r2SCAN run on Ga(IO₃)₃(101̄0) surface in P6₃, no. 173 finished: ionization energy = 7.84 eV
DD-RSH-CAM run on Al4SiO8 in C2/m finished: calculated excess of the least direct gap over the band gap by DD-RSH-CAM = 0.05 eV
r2SCAN run on LaNbO3(TeO3) in P-1, (10-1) surface finished: surface energy = 0.71 J/m²
r2SCAN run on LiLaBi₂(102) surface in P4/nmm, no. 129 finished: work function = 3.59 eV
r2SCAN, harmonic run on Mn₂Fe₃Al₄ in P3̄m1, no. 164 finished: lowest optical phonon at Γ (negative if imaginary) by r2SCAN = 81 cm⁻¹, highest phonon at Γ without the LO shift by r2SCAN = 378 cm⁻¹, lowest phonon among the waves that double the cell (negative if imaginary) by r2SCAN = -21 cm⁻¹, most imaginary phonon (negative, or 0 if there is none) by r2SCAN = -21 cm⁻¹, top of the phonon spectrum by r2SCAN = 395 cm⁻¹
HSE06 run on CsSb2S4 in P-1 finished: calculated least direct gap = 2.45 eV, calculated band gap with spin-orbit coupling = 2.13 eV; vs experiment: optical gap = 2.05 eV (at an unstated temperature)
RPBE run on D024 HfPd₃(0001) surface (remark: on the second side of (0001), next to Hf and Pd) finished: energy of H2's fragments side by side in RPBE = -0.50 eV
r2SCAN+rVV10 run on SrAu₂Bi₄(211) surface in P4₂/mnm, no. 136 (remark: perhaps lowered by a distortion) finished: surface energy = 0.52 J/m²
r2SCAN run on B32 LiZn finished: volume = 14.2 Å³ per atom; vs experiment: volume = 15.14 Å³/atom (diffraction)
r2SCAN run on BiScO₃ in R3c, no. 161 finished: electronic permittivity by r2SCAN = 5.43
r2SCAN+rVV10 run on KSnSb(112̄0) surface in P6₃mc, no. 186 finished: surface energy = 0.55 J/m²
PBE0 run on cubic Sc₂O₃ in Ia3̄, no. 206 finished: magnetic moment = 0.00 μB per atom